DFT results

## calcium metagermanate perovskite in No. 62, +1% uniaxial strain along [001], other dimensions held
r2SCAN+D3(BJ) results
energy difference ΔE with respect to the unstrained lattice: 1.123 meV per atom
σ (uniaxial, tension positive): 3.489 GPa

## MgIn2SnO6 in No. 146
DFT (r2SCAN) results
V/N: 12.0 Å³/atom

## ordered Ga0.5Al0.5Sb in No. 25
DFT-LDA results
bulk modulus K: 57 GPa

## NbIrGe in P-6m2
DFT (r2SCAN) results
formation energy per atom: -0.59 eV/atom

## Na2CuAsS4 in No. 121, on the lattice of Na2CuSbS4
TASK results
calculated E_g: 1.20 eV

## CuCrO2 (copper(I) chromite) in No. 63, at 6 GPa
AM05+U results
net magnetic moment μ: 0.00 μ_B/atom

## ordered Ga0.5Al0.5As0.5Sb0.5 in No. 156
DFT (PBEsol) results
formation energy per atom: -0.22 eV/atom

## BaLu3 in No. 123
DFT (r2SCAN) results
V/N: 34.8 Å³/atom

## ScAg3As2O8 in No. 12
DFT (PBEsol) results
bulk modulus K: 101 GPa

## HfMoSn in I4/mmm
hybrid DFT (HSE06) results
density of electronic states g(E) within roughly 0.2 eV on either side of the Fermi level: 0.455 states/eV per atom

## Y2RuZn in No. 123
OFR2 results
density of electronic states g(E) within roughly 0.2 eV on either side of the Fermi level: 0.672 states/eV per atom

## ordered Hg0.25Zn0.75Se in No. 156
DFT (r2SCAN) results
electron effective mass m*: 0.09 mₑ

## CsK2Cu3As2 in R-3m, at 4 GPa
DFT (r2SCAN) results
remark: doubtful
static k value: 10.7

## zinc-blende CdS in F-43m, +3% biaxial strain in the (111) plane, other dimensions held
DFT (PBEsol) results
energy difference ΔE with respect to the unstrained lattice: 17.00 meV per atom
average of the two in-plane principal stresses (tension taken as positive): 3.737 GPa

## HfCuGaAl in No. 47
DFT (PBEsol) results
remark: without LO-TO splitting
highest Γ-point phonon frequency: 329 cm-1

## Rh3P3I5Cl in P31m
DFT-LDA results
formation energy per atom: -0.67 eV/atom

## Pb3HgSn2S6 in No. 12
SevenNet-l3i5 (machine-learned potential) results
Hill shear modulus: 11.22 GPa
polycrystalline Young's modulus (Hill): 28.37 GPa
Poisson's ratio (Hill): 0.264
polycrystalline longitudinal sound velocity: 2.357 km s⁻¹
speed of sound (shear waves, polycrystal): 1.334 km s⁻¹
elastic-constant Debye temperature T_D: 146.4 K

## Ti2Pd3Ag in No. 99
DFT (r2SCAN) results
V/N: 15.6 Å³/atom

## FeP2 in I4/mcm
PBEsol+SOC results
calculated E_g: 0.00 eV
measured: FeP2 (C18, Pnnm): band gap = 0.4 eV

## MgBePb2As4 in I-4
r2SCAN+rVV10+SOC results
V/N: 25.7 Å³/atom

## Cr2MoFe in No. 166
MACE-MPA-0 (machine-learned potential) results
formation energy per atom: 0.16 eV/atom

## Nb2Mo4RhPt in No. 47
SCAN results
density of electronic states g(E) within roughly 0.2 eV on either side of the Fermi level: 1.208 states/eV per atom

## Heusler ZrNi2In
AM05 results
V/N: 15.1 Å³/atom

## AlB2-type tantalum diboride in No. 191, +2.4% biaxial strain in the (10-10) plane, other dimensions held
PET-MAD-S 1.6 (machine-learned potential) results
wavenumber of the lowest-lying optical phonon at the Brillouin zone centre (negative if imaginary): 380.3 cm-1

## Lu4O in No. 221
MACE-MPA-0 (machine-learned potential) results
wavenumber of the lowest-lying optical phonon at the Brillouin zone centre (negative if imaginary): 80.63 cm-1

## CsCl-type RhIn in No. 221, -1.6% biaxial strain in the (110) plane
HISS results
calculated E_g: 0.00 eV

## SrRuNi in No. 74
DFT (PBEsol) results
elastic-constant Debye temperature T_D: 310.2 K

## NaAlSe2 in C2/c, +0.8% biaxial strain in the (001) plane
hybrid DFT (HSE06) results
V/N: 26.0 Å³/atom

## ScLiGaAl in No. 47
DFT (PBEsol) results
speed of sound (shear waves, polycrystal): 3.516 km s⁻¹
elastic-constant Debye temperature T_D: 452.3 K

## ordered Ga0.2Al0.8N in No. 44
WC results
remark: doubtful
harmonic mean of the directional hole effective masses: 0.884 mₑ

## perovskite strontium ferrate(IV)
TM results
net magnetic moment μ: 0.69 μ_B/atom
measured: saturation moment per atom = 0.7 μB (in a saturating field, 4 K, pulsed-field magnetization along [111])

## ordered TiPtGe0.5Si0.5 in No. 160
MACE-MPA-0 (machine-learned potential) results
elastic stiffness coefficient c44: 53.76 GPa
Poisson's ratio (Hill): 0.347
polycrystalline longitudinal sound velocity: 5.163 km s⁻¹
speed of sound (shear waves, polycrystal): 2.500 km s⁻¹
elastic-constant Debye temperature T_D: 321.9 K